When Pt₂Cu₂Al (No. 139) (lattice fixed to that of Co₂Cu₂Al) is calculated with GGA-PBE, the theoretical band gap is 0.00 eV. We ran MACE-MPA-0 (machine-learned potential) on WMo7N8 (P-6m2) (-1% uniaxial strain along [1-100]) and found that its volume is 9.9 Å³/atom. We ran MACE-MPA-0 (machine-learned potential) on Ge-III and found that its energy relative to the P63/mmc structure is 152.0 meV/atom. We ran MACE-MPA-0 (machine-learned potential) on goethite (HFeO₂) (+1.5% [100] uniaxial strain) and found that its volume is 9.2 Å³/atom. Measurements on unstrained HFeO2 (Pnma) find a volume of 8.63 Å³/atom (273 K, diffraction). We ran revPBE+D3(BJ) on AlB3N3As (P3m1) (at 4 GPa) and found that its theoretical band gap is 0.00 eV. We ran GGA-PBEsol on cubic V₃Si (remark: doubtful: it includes the strain energy of another functional's geometry) and found that its formation energy is -0.50 eV/atom. In experiments on it, the formation enthalpy is -37 kcal/mol (A15, 298 K). We ran LDA on an isolated sheet of ordered AlTe₀.₅Se₀.₂₅S₀.₂₅ and found that its ionization energy is 5.80 eV. When La₃FeAl₂O₉ (No. 123) (-3.6% biaxial strain in (001), no Poisson relaxation) is calculated with PET-OMat-S (machine-learned potential), the energy relative to the unstrained cell is 43.83 meV/atom and the mean in-plane stress, positive in tension is -19.53 GPa. When Pb₂HgTe₃ (No. 44) is calculated with r2SCAN+rVV10 (remark: doubtful), the density of states within about 0.2 eV of the Fermi level is 0.044 states/eV per atom. We ran GGA-PBEsol on Ga₄Al₃As₆Sb (No. 119) and found that its volume is 23.7 Å³/atom. When Ni₄Cd₂Si₇ (No. 12) is calculated with GGA-PBE, the formation energy is -0.24 eV/atom. When Nb3TaO8 (C222) (+1% biaxial strain in the (100) plane) is calculated with GGA-PBEsol (remark: doubtful), the density of states within about 0.4 eV of the Fermi level is 0.217 states/eV per atom. We ran PBE+U on VTaO₄ (No. 109) and found that its volume is 11.5 Å³/atom. We ran MACE-MPA-0 (machine-learned potential) on CoRhAl2 (Imm2) and found that its lowest optical phonon at the zone centre (negative if imaginary) is 134.3 cm⁻¹. When PdNiSi2 (Pmc21) is calculated with GGA-PBE, the lattice constant a is 3.396 Å, the lattice constant b is 5.931 Å, the lattice constant c is 5.411 Å, the density is 6.742 g/cm³ and the mean distance to the nearest neighbour is 2.349 Å. When vacancy-ordered double perovskite K₂TiCl₆ is calculated with GGA-PBE, the static dielectric constant is 12.9. We ran GGA-PBE on HfGe2SiO8 (Cmmm) (remark: doubtful: it includes the strain energy of another functional's geometry) and found that its formation energy is -2.25 eV/atom. We ran PBE+D3(BJ) on MgCdZnO₃ (No. 156) (+1.5% [11̄00] uniaxial strain) and found that its theoretical band gap is 0.91 eV. When AgNCO (No. 160) is calculated with GGA-PBEsol, the volume is 14.6 Å³/atom. When cristobalite-type BAsO₄ ((110) biaxial strain, ε = +1%) is calculated with revPBE+D3(BJ), the theoretical band gap is 4.66 eV. We ran HSE06@PBE on MoWO4 (P-6m2) and found that its theoretical smallest direct gap is 2.053 eV. We ran GGA-PBE on a sheet of Bi2Sb4Se3Te6 (+1% biaxial strain in its plane) and found that its electron affinity is 4.61 eV. When wurtzite GaP (No. 186) is calculated with LDA, the shear modulus (Hill average) is 55.73 GPa, the Young's modulus (Hill average) is 138.5 GPa, the elastic constant C11 is 171.2 GPa, the elastic constant C12 is 56.60 GPa and the elastic constant C13 is 37.72 GPa. As measured, GaP (F-43m) has a shear modulus of 56 GPa (polycrystal, 298 K) and a Young's modulus of 139 GPa (polycrystal, 298 K). When BaMg₂P₂ (No. 164) is calculated with GGA-PBEsol (remark: without LO-TO splitting), the highest zone-center phonon frequency is 302 cm-1. When stannite Cu2MnSnSe4 (I-42m) is calculated with r²SCAN, the net magnetic moment is 0.62 μB/atom. When an isolated sheet of ordered InSe₀.₅S₀.₅ is calculated with GGA-PBE (remark: without LO-TO splitting), the highest zone-center phonon frequency is 261 cm-1. We ran PET-MAD-S 1.6 (machine-learned potential) on MgAl (No. 166) and found that its volume is 18.8 Å³/atom. When an isolated sheet of ordered Sn₀.₅Ge₀.₅S₂ (uniaxial strain of +2% in the sheet plane, transverse to the shortest primitive vector, no Poisson relaxation) is calculated with MS2, the ionization energy is 6.84 eV. We ran SCAN on ordered Ba₀.₅Sr₀.₅TiO₃ (No. 25) (+1.6% [001] uniaxial strain) and found that its volume is 12.6 Å³/atom. When an isolated sheet of SbVTe₄ is calculated with GGA-PBE, the formation energy is -0.15 eV/atom. We ran MACE-MPA-0 (machine-learned potential) on BiNiO₃ (No. 161) (remark: doubtful: it relaxed to a cell whose proportions differ from the given one's by over 8%) and found that its shear modulus (Hill average) is 62.51 GPa, its Young's modulus (Hill average) is 162.7 GPa, its elastic constant C11 is 250.2 GPa, its elastic constant C12 is 125.2 GPa, its elastic constant C13 is 93.13 GPa and its elastic constant C33 is 155.0 GPa. We ran GGA-PBE on Al2InN3 (Cmc21) (+1.5% biaxial strain in the (001) plane) and found that its energy relative to the unstrained cell is 6.027 meV/atom and its mean in-plane stress, positive in tension is 5.174 GPa.